Calculated properties

Au1 I2 K1 (No. 194) by AM05 → volume 58 Å³/atom
Hg6 S5 Se1 (No. 21) by PET-OMat-S+D3(BJ) (machine-learned potential) (remark: without LO-TO splitting) → highest-frequency Γ mode without LO–TO splitting 270 cm⁻¹
Al2 Hf1 Ti1 (No. 65) by PBEsol → electronic density of states near the Fermi level (within about 0.4 eV) 0.815 states/eV per atom
La8 S1 Se11 (No. 6) by PBEsol → bulk modulus K 67 GPa
Ag1 Sn1 Y2 (No. 225) by PBEsol → formation energy per atom -0.6 eV/atom
alpha-SnS (Pnma) by PBEsol (remark: doubtful: it relaxed to a cell whose proportions differ from the given one's by over 8%) → Hill-averaged shear modulus GH 24.62 GPa, Hill-averaged Young's modulus 60.86 GPa, Hill-averaged Poisson ratio 0.236, longitudinal sound speed in the polycrystalline material 3.656 km s⁻¹, aggregate shear-wave velocity VS 2.149 km s⁻¹ [experimental value: shear modulus 23.1 GPa (at room temperature, from the speeds of sound, on a sintered polycrystal), Young's modulus 39.6 GPa (ultrasonic pulse echo), Poisson's ratio 0.37 (ultrasonic pulse echo), longitudinal speed of sound 3715 m/s, or 3.715 km/s (ultrasonic pulse echo), transverse speed of sound 1701 m/s (ultrasonic pulse echo)]
Ba1 Ga2 Pt2 Sr1 (No. 164) by r2SCAN → theoretical density 8.199 g/cm3, nearest-neighbor distance averaged over all atoms 2.811 Å, cell parameter a 4.333 Å, cell length c 9.401 Å, average nearest-neighbor distance at the 3-coordinate Pt site 2.501 Å
Zn4As2IBr (I-4), +1.6% biaxial strain in the (100) plane by MACE-MPA-0 (machine-learned potential) → volume 28 Å³/atom
Al1 Zr2 (No. 140), [100] axis strained by +4.5%, remaining dimensions unchanged by PBEsol → softest optical mode frequency at q = 0 (negative if unstable) 69.98 cm⁻¹
Se4 Sn1 Ti1 (No. 17), fixed TiSnS4 cell by HSE06 → theoretical band-gap energy 1.6 eV
Li2HgSiS3Se (Cm) by r2SCAN (remark: without LO-TO splitting) → highest-frequency Γ mode without LO–TO splitting 522 cm⁻¹
Al3 As1 P1 Sb1 (No. 156) by PBEsol (remark: without LO-TO splitting) → highest-frequency Γ mode without LO–TO splitting 415 cm⁻¹
Sc2 Se4 Sr1 (No. 227), fixed SrLu2Se4 cell by r2SCAN → nearest-neighbor distance averaged over all atoms 2.828 Å, average nearest-neighbor distance at the 6-coordinate Sc site 2.803 Å
Cd2 Mg2 Se1 Te3 (No. 160) by PBEsol0+SOC → theoretical band-gap energy 2.2 eV
Cs2SrSe2O8 (R-3m) by MACE-MPA-0 (machine-learned potential) → formation energy per atom -1.7 eV/atom
Ni1 O2 Sn1 (No. 194) by r2SCAN (remark: not the ground state; without LO-TO splitting) → highest-frequency Γ mode without LO–TO splitting 494 cm⁻¹
C1 Si6 Sn1 (No. 6), under biaxial strain of -2.25% in the (100) plane by r2SCAN+rVV10 → strain energy per atom 14.54 meV atom⁻¹, average in-plane normal stress (+ tensile, − compressive) -5.837 GPa
Ga3NO3 (R-3m), on the lattice of Al3NO3 by HSE06 → theoretical direct band gap 4.362 eV
Ba1 Cd1 O2 (No. 166) by PBEsol → C33 149.2 GPa, C44 33.57 GPa, Hill-averaged Poisson ratio 0.421, longitudinal sound speed in the polycrystalline material 4.148 km s⁻¹
Al2 As1 P1 (No. 166), under biaxial strain of +2.4% in the (0001) plane by HSE06 → theoretical band-gap energy 0.0 eV
K2CrOCl5 (Cm) by PBEsol → theoretical band-gap energy 1.0 eV
As2 La3 S1 (No. 164) by r2SCAN → c-axis resistivity–mean free path product 27.53 10⁻¹⁶ Ω m²
Al3 Cu2 (No. 164) by r2SCAN → theoretical density 4.753 g/cm3, nearest-neighbor distance averaged over all atoms 2.459 Å, cell parameter a 4.098 Å, cell length c 4.998 Å, average nearest-neighbor distance at the 11-coordinate Cu site 2.610 Å [experimental value: a = 4.106, c = 5.094 Å (τ3)]
Au2 Mg1 Sn1 Te4 (No. 82) by HSE06 → volume 33 Å³/atom